formula  symmetry  system  method  volume [Å³ per atom]  experimental value
Ag3LiY2Ba2  I4mm  -1.5% uniaxial deformation along [001]  MACE-MPA-0 (machine-learned potential)  29.4  -
Y2O2Te  I4/mmm  -0.8% uniaxial strain along [100]  HSE06  19.0  -
Fe2SrF6  P-31m  -  PBEsol  14.2  -
AgLaOSe  P4/nmm  +1% uniaxial deformation along [001]  r2SCAN  20.2  -
ordered Rb0.5Na0.5TlBr0.5Cl1.5  Pm  -  PET-OMAD-S (machine-learned potential)  31.4  -
CsCl-type strontium telluride  Pm-3m  -  r2SCAN  33.9  -
wolframite-type indium vanadate  P2/c  under biaxial strain of +1.5% in the (100) plane  r2SCAN  11.2  unstrained InVO4 (Cmcm): volume 13.53 Å³/atom (diffraction)
Al2Mg2S3Te2  P-3m1  under biaxial strain of -1.6% in the (0001) plane  HSE06+D3  23.3  -
Sn2Sb2Se5  Cm  -  PBEsol  27.4  -
TlZnCsF4  I4mm  -  WC  17.9  -
Sr2Ag2AsPO8  Amm2  -  mBEEF  15.1  -
SnAlRe  P4/nmm  -  PBEsol  16.5  -